First-principles data

compound & symmetry & case & theory & result & measured \\
\hline
matlockite-type BaFCl & P4/nmm & - & HSE06@PBE & computed largest energy gap near the Fermi level 6.815 eV; computed HOMO-LUMO energy gap ΔEHL 6.815 eV & - \\
Mg2SSe & I-4m2 & neutral S vacancy, 32-atom cell & HSE06@PBE & computed largest energy gap near the Fermi level 1.988 eV; computed HOMO-LUMO energy gap ΔEHL 1.988 eV & - \\
MgZn5O6 & P3m1 & - & PBE+D3(BJ) & computed largest energy gap near the Fermi level 1.027 eV; computed HOMO-LUMO energy gap ΔEHL 1.027 eV & - \\
LaBiFe2O6 & R3 & - & PBE0 & computed largest energy gap near the Fermi level 4.053 eV; computed HOMO-LUMO energy gap ΔEHL 4.053 eV; largest local spin magnetic moment μ_spin 4.120 μ_B & LaBiFe2O6 (orthorhombic perovskite, Pnma): band gap 2.17 eV (ceramic, UV-Vis-NIR diffuse reflectance) \\
beta-cristobalite SiO2 & I-42d & neutral point defect V_O, 24-atom cell & HSE06@PBE & computed largest energy gap near the Fermi level 6.918 eV; computed HOMO-LUMO energy gap ΔEHL 6.918 eV & undoped SiO2 (phase not stated): band gap 9.0 eV (indirect) \\
BaSr2P2O8 & R-3m & point defect Pb_Sr, 1 in 4 & hybrid DFT (HSE06) & computed largest energy gap near the Fermi level 5.556 eV; computed HOMO-LUMO energy gap ΔEHL 5.556 eV & - \\
ordered ScIn0.5Ga0.5O3 & R3 & neutral point defect In_Ga, 40-atom cell & hybrid DFT (HSE06) & computed largest energy gap near the Fermi level 4.961 eV; computed HOMO-LUMO energy gap ΔEHL 4.961 eV & - \\
gamma-NaFeO2 & - & point defect Ni_Fe, 1 in 8 & BLYP & computed largest energy gap near the Fermi level 0.821 eV; computed HOMO-LUMO energy gap ΔEHL 0.821 eV & - \\